{"formula": "antifluorite Na2S", "sg": "Fm-3m", "xc": "r²SCAN+rVV10", "average volume per atom [Å³ per atom]": 22.8, "observed": "volume 23.39 Å³/atom (diffraction)"}
{"formula": "IrCaSi3", "sg": "I4mm", "xc": "DFT (PBE)", "average volume per atom [Å³ per atom]": 17.7}
{"formula": "SnGaSrH", "sg": "P3m1", "xc": "MACE-MPA-0 (machine-learned potential)", "average volume per atom [Å³ per atom]": 21.9, "observed": "volume 22.59 Å³/atom (diffraction)"}
{"formula": "ZnK4As2", "sg": "R-3m", "xc": "DFT (PBEsol)", "average volume per atom [Å³ per atom]": 35.6, "observed": "volume 36.67 Å³/atom (293 K, diffraction)"}
{"formula": "MoRu", "sg": "R-3m", "xc": "rSCAN", "average volume per atom [Å³ per atom]": 14.6}
{"formula": "hexagonal ZnSe", "xc": "DFT (PBE)", "average volume per atom [Å³ per atom]": 23.6, "observed": "volume 22.39 Å³/atom (diffraction)"}
{"formula": "TaV2CN2", "sg": "P3m1", "xc": "DFT (PBEsol)", "average volume per atom [Å³ per atom]": 9.4}
{"formula": "rock-salt NaCl", "case": "at a pressure of 6 GPa", "xc": "DFT (PBEsol)", "average volume per atom [Å³ per atom]": 18.7, "observed": "NaCl (Fm-3m) at ambient pressure: volume 21.99 Å³/atom (293 K, diffraction)"}
{"formula": "ordered AlAs0.5Sb0.5", "sg": "P-4m2", "case": "(001) biaxial strain, ε = -2%", "xc": "PBEsol+SOC", "average volume per atom [Å³ per atom]": 25.5}
{"formula": "3C-SiC", "sg": "F-43m", "case": "-2% uniaxial strain along [110]", "xc": "GFN1-xTB (tight binding)", "average volume per atom [Å³ per atom]": 11.1, "observed": "unstrained SiC (F-43m): volume 10.35 Å³/atom (diffraction)"}
{"formula": "kotulskite (PdTe)", "case": "[0001] axis strained uniaxially by -1.2%", "xc": "optB88-vdW", "average volume per atom [Å³ per atom]": 22.7, "observed": "unstrained PdTe (P63/mmc): volume 21.17 Å³/atom (diffraction)"}
{"formula": "cubic HgTe", "sg": "F-43m", "case": "at a pressure of 4 GPa", "xc": "DFT (LDA)", "average volume per atom [Å³ per atom]": 31.0, "observed": "HgTe (F-43m) at ambient pressure: volume 33.70 Å³/atom (diffraction)"}
{"formula": "ZrWC2", "sg": "P-6m2", "xc": "DFT (r2SCAN)", "average volume per atom [Å³ per atom]": 11.4}
{"formula": "InAlN2", "sg": "R3m", "case": "-1% biaxial strain in the (0001) plane", "xc": "PET-MAD-S 1.6 (machine-learned potential)", "average volume per atom [Å³ per atom]": 12.7}
{"formula": "La4P3Se", "sg": "Pm-3m", "xc": "PET-OMAD-S (machine-learned potential)", "average volume per atom [Å³ per atom]": 27.0}
{"formula": "BeCdSSe", "sg": "R3m", "xc": "PW91", "average volume per atom [Å³ per atom]": 21.4}
{"formula": "sphalerite-type CdTe", "xc": "MACE-MPA-0 (machine-learned potential)", "average volume per atom [Å³ per atom]": 36.8, "observed": "volume 34.01 Å³/atom (diffraction)"}
{"formula": "CsCl-type AuLu", "case": "(001) biaxial strain, ε = +3%", "xc": "CHGNet 0.3.0 (machine-learned potential)", "average volume per atom [Å³ per atom]": 22.4, "observed": "unstrained AuLu (Pm-3m): volume 21.35 Å³/atom (diffraction)"}
{"formula": "Mo2W", "sg": "P-3m1", "xc": "BLYP", "average volume per atom [Å³ per atom]": 16.5}
{"formula": "B2 RuZr", "xc": "DFT (r2SCAN)", "average volume per atom [Å³ per atom]": 17.3, "observed": "volume 17.16 Å³/atom (diffraction)"}
{"formula": "chalcopyrite GaCuTe2", "xc": "DFT (PBEsol)", "average volume per atom [Å³ per atom]": 26.8}
{"formula": "zinc-blende SiGe", "sg": "F-43m", "case": "-0.5% biaxial strain in the (001) plane", "xc": "Tersoff (force field)", "average volume per atom [Å³ per atom]": 21.1}
{"formula": "fcc Ag", "case": "(001) biaxial strain, ε = -0.75%", "xc": "revPBE", "remark": "doubtful: the k-mesh, or the interpolation on it, may be too coarse", "average volume per atom [Å³ per atom]": 18.2, "observed": "unstrained Ag (Fm-3m): volume 16.87 Å³/atom (diffraction)"}
{"formula": "TiSiC2", "sg": "R3m", "xc": "PET-MAD-S 1.6+D3(BJ) (machine-learned potential)", "average volume per atom [Å³ per atom]": 11.5}